formula	symmetry	case	functional	remark	result	experiment
AgAl<sub>3</sub>NiPtZr<sub>3</sub>	P-62m	-	r2SCAN-L	doubtful: it includes the strain energy of another functional's geometry	E<sub>form</sub> -0.65 eV per atom	-
CdCsLaTe<sub>3</sub>	Cmcm	-0.75% uniaxial strain along [100]	HSE06 hybrid DFT	-	length of lattice vector a 4.652 angstrom; cell parameter along the b axis 17.27 angstrom; lattice parameter c 12.27 angstrom; theoretical density 5.167 g cm⁻³; mean distance to the closest neighbouring atom 3.083 angstrom; minimum first-shell coordination distance d<sub>min</sub> of Cd 2.812 angstrom	CdCsLaTe3 (Cmcm): a = 4.639, b = 16.702, c = 12.168 Å (293 K, diffraction, on the paper's own axes); unstrained CdCsLaTe3 (orthorhombic, Cmcm): density 5.404 g/cm³ (calculated from X-ray cell)
Cl<sub>6</sub>CoTi	R-3	on the lattice of MnTiCl6	DFT-LDA	-	largest on-site spin moment 2.435 Bohr magnetons	-
As<sub>3</sub>Mn<sub>4</sub>Ru<sub>8</sub>Sb	Pm-3m	-2.25% uniaxial strain along [001], other dimensions held	BEEF-vdW	-	mean density of states in a window of roughly ±0.4 eV centred on E<sub>F</sub> 0.597 states/eV per atom; degree of spin polarisation around E<sub>F</sub> 81.97 %; largest on-site spin moment 3.470 Bohr magnetons; total energy per atom referenced to zero strain 7.332 meV per atom; applied uniaxial stress (σ > 0 for tension) -7.441 GPa	-
Co<sub>8</sub>IrRh	P3m1	-	DFT (PBEsol)	-	mean density of states in a window of roughly ±0.2 eV centred on E<sub>F</sub> 1.043 states/eV per atom; degree of spin polarisation around E<sub>F</sub> -21.55 %; largest on-site spin moment 1.744 Bohr magnetons	-
Al<sub>2</sub>AsS<sub>6</sub>SbSe<sub>2</sub>	P1	-	DFT (PBEsol)	-	calculated electronic band gap 1.23 eV	-
Ag<sub>5</sub>Pd<sub>4</sub>	Immm	-	r2SCAN meta-GGA	-	length of lattice vector a 2.855 angstrom; cell parameter along the b axis 8.536 angstrom; lattice parameter c 11.90 angstrom; theoretical density 11.05 g cm⁻³; mean distance to the closest neighbouring atom 2.805 angstrom; minimum first-shell coordination distance d<sub>min</sub> of Ag 2.796 angstrom	-
GaSiTa<sub>2</sub>	P6<sub>3</sub>/mmc	-	vdW-DF-C09	-	E<sub>form</sub> -0.04 eV per atom	-